1. RuZr₅N₅ (C2/m), uniaxial ε_[100] = +3%, ε⊥ = 0: r2SCAN mean distance to the nearest neighbour 2.229 Å, shortest distance from Ru to its first shell of neighbours 2.273 Å, longest distance from Ru to its first shell of neighbours 2.352 Å
2. indium(I) selenide (Pnnm): HLE17 density of states within about 0.4 eV of the Fermi level 0.274 states/eV per atom
3. Ta₁₂AlSi₅C₆ (P-62m): r2SCAN density 12.07 g/cm³, mean distance to the nearest neighbour 2.304 Å, lattice constant a 5.518 Å, lattice constant c 12.58 Å, mean distance from the Ta site to its 3 nearest neighbours 2.198 Å
4. CoPtCu₃Al₃ (P4mm): MACE-MPA-0 (machine-learned potential) (remark: without LO-TO splitting) highest zone-center phonon 336 cm-1
5. Ru₂Ge₃ (R-3c): r2SCAN volume 17.0 Å³/atom [experiment: Ru2Ge3 (Pbcn): volume = 15.11 Å³/atom (diffraction)]
6. Au₆PbBi (Pmm2), at the lattice parameters of Au₆GaBi: PBEsol mean distance to the nearest neighbour 2.778 Å, mean distance from the Pb site to its 12 nearest neighbours 3.049 Å
7. Y₃NbO₇ (Cmcm): r2SCAN (remark: doubtful) electron effective mass 1.92 m_e
8. TiNb (Pmmn): PBEsol density of states within about 0.2 eV of the Fermi level 1.710 states/eV per atom, shear modulus (Hill average) 15.21 GPa, Young's modulus (Hill average) 44.03 GPa, Poisson's ratio (Hill average) 0.448, longitudinal speed of sound in a polycrystal 4.826 km/s, transverse speed of sound in a polycrystal 1.486 km/s [experiment: Ti0.5Nb0.5 (alloy, β, Im-3m): Young's modulus = 85 GPa (polycrystal, annealed 800 °C, water quenched)]